DFT results

crystal & space group & system & theory & remark & result & experiment \\
\hline
HfZr$_3$Si$_4$ & #6 & - & PBEsol & - & near-Fermi-level density of states (DOS, window half-width ≈ 0.2 eV) 0.263 states/eV per atom & - \\
K2PtI6 & Fm-3m & - & PBEsol & - & enthalpy of formation -0.95 eV atom⁻¹ & - \\
HfNbN$_2$ & #187 & - & SevenNet-l3i5 (machine-learned potential) & - & mean atomic volume 11.4 Å³/atom & - \\
wurtzite GaP & P63mc & - & PBE & - & theoretical band gap E$_g$ 1.37 eV & GaP (P63mc): band gap = 2.19 eV (nanostructure, film, 10 K, photoluminescence excitation) \\
Ga3PAs2 & P3m1 & - & HSE03 & - & theoretical band gap E$_g$ 1.57 eV & - \\
TaNbW$_2$O$_8$ & #35 & -2% biaxial strain in the (010) plane & PET-OMat-S (machine-learned potential) & doubtful: it relaxed to a cell whose proportions differ from the given one's by over 8% & mean atomic volume 12.2 Å³/atom & - \\
hexagonal GST-147 & - & - & HSE03 & - & theoretical band gap E$_g$ 0.40 eV & GeSb4Te7 (amorphous): optical gap = 0.5 eV (film, optical transmission) \\
In$_6$PNAs$_4$ & #25 & - & PBEsol & - & enthalpy of formation -0.10 eV atom⁻¹ & - \\
MnP-type NiSi & Pnma & -1.2% uniaxial strain along [001] & GFN1-xTB (tight binding) & doubtful: it relaxed to a cell whose proportions differ from the given one's by over 8% & strain-induced change in total energy 0.301 meV atom⁻¹; uniaxial stress σ (positive in tension) -0.866 GPa & - \\
Y$_2$FeC$_4$ & #72 & - & PBE & - & lattice constant a 7.463 Å; b-axis lattice constant 9.664 Å; unit cell dimension c 5.032 Å & - \\
Ta$_3$Al$_5$ & #123 & - & r2SCAN & doubtful & near-Fermi-level density of states (DOS, window half-width ≈ 0.2 eV) 0.356 states/eV per atom & - \\
ZrTiCo$_2$P$_2$ & #115 & - & GW (G0W0 from PBE) & - & theoretical band gap E$_g$ 1.39 eV & - \\
Sc$_5$AlN$_6$ & #10 & -2% uniaxial strain along [001] & PBEsol & - & lattice constant a 5.434 Å; b-axis lattice constant 3.132 Å; unit cell dimension c 7.486 Å; density 4.377 g/cm^3; average distance from each atom to its closest neighbor 2.176 Å; shortest N–neighbor distance in the first coordination shell 2.129 Å & - \\
cooperite (platinum(II) sulfide) & - & - & r2SCAN & without LO-TO splitting & maximum zone-center phonon frequency (no LO-TO splitting) 474 cm⁻¹ & - \\
Ni$_5$Cu$_3$In$_4$ & #156 & +1% uniaxial strain along [0001] & SevenNet-0 (machine-learned potential) & - & mean atomic volume 14.3 Å³/atom & - \\
Nb3WO8 & Cmmm & +1.5% biaxial strain in the (100) plane, other dimensions held & r2SCAN & - & average distance from each atom to its closest neighbor 2.015 Å; shortest O–neighbor distance in the first coordination shell 1.926 Å; longest O–neighbour distance in the first coordination sphere 2.125 Å & - \\